Simulation summary

According to PBEsol, Ac2O2BrCl (P4mm) has an average high-frequency dielectric constant of 4.352, an orientationally averaged refractive index in the long-wavelength limit of 2.086 and a n_e − n_o of -0.031.

At the PBEsol level, HfZrSiO₆ (No. 1) shows an average high-frequency dielectric constant of 2.701 and an orientationally averaged refractive index in the long-wavelength limit of 1.643.

At the PBEsol level, Cd₂TiSnO₆ (No. 146) shows an average high-frequency dielectric constant of 5.420, an orientationally averaged refractive index in the long-wavelength limit of 2.328 and a n_e − n_o of -0.139.

According to PBE, Sr₂HfTiO₆ (No. 87) has an average high-frequency dielectric constant of 5.195, an orientationally averaged refractive index in the long-wavelength limit of 2.279 and a n_e − n_o of 0.015.

At the r2SCAN level, Sr₂TeS (No. 123) shows an average high-frequency dielectric constant of 4.825 and an orientationally averaged refractive index in the long-wavelength limit of 2.197.

At the PBEsol level, AlGaN₂ (No. 123) shows an average high-frequency dielectric constant of 6.493 and an orientationally averaged refractive index in the long-wavelength limit of 2.548. As measured, Al0.5Ga0.5N (alloy, P63mc) has an electronic permittivity of 4.4 (film, in the basal plane, infrared ellipsometry).

At the PBEsol level, Al4As3P (P-43m) (remark: doubtful) shows an average high-frequency dielectric constant of 9.194 and an orientationally averaged refractive index in the long-wavelength limit of 3.032.

According to PBEsol, Al₃As₂Sb (No. 119) (remark: doubtful) has an average high-frequency dielectric constant of 10.61 and an orientationally averaged refractive index in the long-wavelength limit of 3.257.

According to PBE, Sn₂SiGeO₈ (No. 71) (remark: doubtful) has an average high-frequency dielectric constant of 4.467.

According to PBE+D3(BJ), CdHgI4 (P-4m2) has an average high-frequency dielectric constant of 5.349.

According to PBE, Al₂ZnO₄ spinel (No. 227) has an average high-frequency dielectric constant of 3.455, an orientationally averaged refractive index in the long-wavelength limit of 1.859 and a n_e − n_o of 0.000. In the lab, it shows a refractive index of 1.805 (spinel, at 589 nm, artificial).

At the PBEsol level, Ti₂SiO₆ (No. 5) shows an average high-frequency dielectric constant of 3.211 and an orientationally averaged refractive index in the long-wavelength limit of 1.792.